Computed values

crystal; space group; case; functional; remark; calculated band gap [eV]; measured
AlB2N3; P3m1; -; HSE06@PBE; -; 4.4; -
Al2PAs; R3m; (11-20) surface, 9.9 Å film; HSE03; -; 1.4; -
θ-Al2O3 (1 0 0) surface; C2/m; 22.9 Å film; HSE06@PBE; -; 6.2; bulk Al2O3 (θ, C2/m): band gap = 7.4 eV
Bi2Se3; Pnma; -; HSE; -; 1.4; Bi2Se3 (tetradymite, R-3m): band gap = 0.27 eV (298 K)
YAlO3; R-3c; -; GW (G0W0 from PBE); -; 7.1; -
Sb2S3; Pnma; -; HSE; -; 1.7; band gap = 1.7 eV (orthorhombic stibnite, single crystal, optical absorption)
Ta2O5; Cmmm; -; HSE03; -; 3.4; Ta2O5 (phase not stated): band gap = 4.0 eV (approximate)
GaCl2 (0 0 1) surface; Pnna; 9.5 Å film; GGA-PBEsol; -; 3.7; -
Sc2InN3 (10-10) surface; P-3m1; 11.1 Å film; HSE06+D3(BJ)-ATM; -; 0.8; -
Sn3H; -; 2D sheet, with Br for the outermost H; HSE; -; 0.0; -
NiBNBi; P4/nmm; -; PBE+D3(BJ); -; 0.0; -
PbCdTe2 (11-20) surface; R-3m; 6.6 Å film; GGA-PBEsol; doubtful: the gap is so narrow that the bands may be crossed or inverted; 0.0; -
Pd; -; thin (001)-oriented layer, about 10 Å thick; PBE+SOC; -; 0.0; -
β-Ge3N4; P63/m; -; PBE0@PBE; -; 4.6; -
rock-salt SnAs; Fm-3m; (001) surface, 8.6 Å film; GGA-PBE; -; 0.0; -
YIn2N3 (0 0 1) surface; Immm; 5.0 Å film; GGA-PBE; -; 0.0; -
Mg2CdHg3Te6; C2; -; GGA-PBEsol; -; 0.3; -
LaCuOSe (1 0 0) surface; P4/nmm; 6.0 Å film; GGA-PBEsol; -; 1.0; bulk LaCuOSe (P4/nmm): band gap = 2.8 eV (powder, diffuse reflectance absorption edge)
WAl5 (10-10) surface; P6322; 8.5 Å film; GGA-PBE; -; 0.0; -
cubic BaSnO3; Pm-3m; -; GLLB-SC; -; 3.3; band gap = 3.1 eV (perovskite)
ZnSnSb2; I-42d; (110) surface, 4.4 Å film; AM05; -; 0.6; bulk ZnSnSb2 (I-42d): band gap = 0.4 eV
zinc-blende SnC; -; -; LDA; -; 1.0; -
InGaS2; P-3m1; 2D sheet, 4 layers; PBE0@PBE; -; 2.7; -
Fe3Ir4In; Pmmm; -; GGA-PBE; -; 0.0; -